First-principles data

| Crystal | Space group | Case | Method | Remark | Result | lab value |
|---|---|---|---|---|---|---|
| C2H4N2S2 | #14 | - | r2SCAN | doubtful | hole effective mass m_h* harmonically averaged over directions 2.790 m0 | - |
| Hg6SSeTe4 | #156 | lattice fixed to that of Cd6SSeTe4 | PBEsol | - | theoretical electronic band gap 0.00 eV | - |
| CuO4SnZn2 | #44 | at p = 8 GPa | rev-vdW-DF2 | - | maximum distance from O to its first-shell neighbors 2.178 Å; relative change in volume ΔV/V_0 -21.86 % | - |
| Br6PdSr | #148 | +2% axial strain along [1-100] at fixed cross-section | HSE06 | - | theoretical electronic band gap 1.86 eV | - |
| Ge3Si7 | #8 | - | GFN1-xTB (tight binding) | - | volume 22.7 Å³/atom | - |
| Co3Pd5 | #123 | - | LDA | - | elastic stiffness constant C13 189.7 GPa; elastic stiffness constant C33 313.3 GPa; elastic stiffness constant C44 129.3 GPa; maximum site-projected spin moment 1.928 μ_B; magnetocrystalline anisotropy energy (MAE, easy axis positive) -0.058 meV atom⁻¹; E_MCA/V (easy axis positive) -0.723 MJ/m³ | - |
| FeTi5 | #65 | - | HSE06 | - | theoretical electronic band gap 0.00 eV | - |
| delta-GaSe | #186 | +1.2% strain applied along the [1-100] axis | LDA | - | theoretical electronic band gap 0.70 eV | GaSe (P63mc): band gap 3.5 eV (film, 1 layer, 77 K, scanning tunnelling spectroscopy) |
| Fe2MnZn | #123 | - | optB86b-vdW | doubtful: it includes the strain energy of another functional's geometry | formation energy 0.15 eV per atom | - |
| CoMn2Pd9 | #123 | - | PBEsol | - | net spin moment 1.02 μ_B/atom | - |
| Zn2SeO | P-4m2 | - | LAK | - | formation energy -1.21 eV per atom | - |
| Ca2O3Ta | #12 | - | HSE06 | doubtful: a missing or small moment may come from starting with too little spin, or none | theoretical electronic band gap 0.00 eV | - |